At the HSEsol level, RbPb2Br5 in Cmmm shows a volume of 38.2 Å³ per atom. When RbPb2Br5 (I4/mcm) is measured, the volume is 32.05 Å³/atom (diffraction).
According to r2SCAN+rVV10, Bi2BrIO2 in #99 has a volume of 22.7 Å³ per atom.
According to r2SCAN+rVV10, SnTe3Tl4 in #140 has a volume of 31.7 Å³ per atom. In the lab, SnTe3Tl4 (I4/mcm) shows a volume of 31.84 Å³/atom (diffraction).
At the r2SCAN level, Cs3NiCoO5 in P21/m shows a volume of 22.9 Å³ per atom.
According to PBE, GdLiO4Si in #82 has a volume of 11.5 Å³ per atom.
According to r2SCAN, CoCuKSe2 in #119 has a volume of 22.0 Å³ per atom.
According to r2SCAN, Fe4YZn8 in #139 has a volume of 14.6 Å³ per atom.
According to r2SCAN, CaO6PbTe in #102 has a volume of 13.3 Å³ per atom.